[DFT (PBEsol)] SnSi₃C₂Ge₂ [#38], P = 6 GPa: calculated bandgap = 0.00 eV
[DFT (PBEsol)] SiO₂ [#70], uniaxial [100] strain of +0.5%: hole effective mass mh* harmonically averaged over directions = 2.286 m0, E(ε) − E(0) = 0.102 meV atom⁻¹, uniaxial stress (tension positive) = 0.616 GPa
[PBE+U] BaSrZr₂O₆ [#121] (remark: doubtful): hole effective mass mh* harmonically averaged over directions = 2.342 m0
[DFT (PBE)] Cu₇Zn [#10], +0.8% isotropic strain within the (001) plane: first-shell Cu bond distance (max.) = 2.623 Å, strain along the (001) plane normal = -0.560 %
[vdW-DF] MgMnTe₂ [#31] (remark: not the ground state; doubtful): me* = 2.88 m0
[PET-OMat-S (machine-learned potential)] CuAu-ordered InGaP2 [P-4m2] (remark: without LO-TO splitting): top zone-centre optical mode = 325 cm^-1 [lab value: InGaP2 (alloy, F-43m): highest zone-centre phonon 372 cm⁻¹ (infrared transmission)]
[DFT (PBEsol)] HfTi₃N₄ [#65], applied [100]–[010] shear of +0.75%: DOS near EF (about ±0.2 eV) = 0.400 states/eV per atom, E(ε) − E(0) = 0.277 meV atom⁻¹, tangential stress = 1.179 GPa
[revTPSS] CuPt-ordered In₂PAs [#160]: enthalpy of formation = -0.16 eV/atom
[PBE+U] Tl2NiSi2O6 [Fdd2]: atomic volume = 16.1 Å^3/atom
[r2SCAN meta-GGA] Tl2CoGe2O6 [C2221]: largest single-site spin moment (m_max) = 2.650 Bohr magnetons
[DFT (PBE)] BaMgS₂ [#166]: second-order elastic constant C13 = 35.33 GPa, second-order elastic constant C33 = 98.25 GPa, second-order elastic constant C44 = 30.46 GPa, Poisson's ratio νH in the Hill approximation = 0.309, longitudinal acoustic velocity (polycrystalline average) = 4.723 km/s, aggregate shear-wave velocity VS = 2.483 km/s
[DFT (PBEsol)] ScCu₂InO₄ [#12], -0.75% isotropic strain within the (001) plane: lattice parameter a = 11.47 Å, b = 3.229 Å, c-axis length = 5.699 Å, density = 5.584 g/cm^3, average distance from each atom to its closest neighbor = 1.890 Å, shortest center-to-vertex distance in the O coordination polyhedron = 1.806 Å
[DFT (PBEsol)] SnGe₃SSe₃ [#25], P = 4 GPa: atomic volume = 21.0 Å^3/atom
[PET-OMAD-S (machine-learned potential)] Cd₅S₂SeTe₂ [#119]: Hill shear modulus = 15.00 GPa, isotropic Young's modulus in the Voigt–Reuss–Hill (VRH) scheme = 40.87 GPa, second-order elastic constant C11 = 76.16 GPa, second-order elastic constant C12 = 30.17 GPa, second-order elastic constant C13 = 43.27 GPa, second-order elastic constant C33 = 59.13 GPa
[GLLB-SC] cotunnite-type SnCl2 [Pnma], +4.5% biaxial strain in the (100) plane, other dimensions held: hole effective mass mh* harmonically averaged over directions = 1.400 m0
[MACE-MPA-0 (machine-learned potential)] SrMnCoAs₂ [#119], -0.8% isotropic strain within the (001) plane: atomic volume = 18.9 Å^3/atom
[HSE06 hybrid DFT] ZrTiO₄ [#119], (001) biaxial strain, ε∥ = +2%, ε⊥ = 0: calculated direct gap Eg,dir = 3.994 eV [lab value: unstrained ZrTiO4 (alloy, Pbcn): band gap 3.65 eV (diffuse reflectance at room temperature)]
[DFT (PBEsol)] hexagonal WO₃ [#191]: Hill shear modulus = 116.3 GPa, isotropic Young's modulus in the Voigt–Reuss–Hill (VRH) scheme = 288.6 GPa, relative total energy (Pm3̄m phase taken as zero) = 0.16 meV atom⁻¹
[r2SCAN meta-GGA] La₂CoMnO₆ [#14]: net magnetization = 0.60 μB per atom [lab value: saturation moment per atom 0.568 μB (powder, 5 K, vibrating-sample magnetometry at 5 T)]
[PET-OMAD-S (machine-learned potential)] Cd3B2Pb3C2 [P-6m2], at 4 GPa: atomic volume = 18.2 Å^3/atom
[PET-OMAD-S (machine-learned potential)] HfNbSi₄ [#22]: atomic volume = 15.1 Å^3/atom
[DFT-LDA] B1 AlN: total energy per atom referenced to the wurtzite (B4) structure = 83.71 meV atom⁻¹
[r²SCAN+D3(BJ)] PtPdTe₂S₂ [#6], +1.6% isotropic strain within the (001) plane: DOS near EF (about ±0.2 eV) = 0.324 states/eV per atom, E(ε) − E(0) = 10.50 meV atom⁻¹, average in-plane normal stress (+ tensile, − compressive) = 1.613 GPa
[PBE+D3(BJ)] CuInAsCl [R3m]: density = 4.767 g/cm^3, average distance from each atom to its closest neighbor = 2.521 Å, lattice parameter a = 4.074 Å, c-axis length = 21.00 Å, ⟨dNN⟩ (In site, 4-fold coordination) = 2.728 Å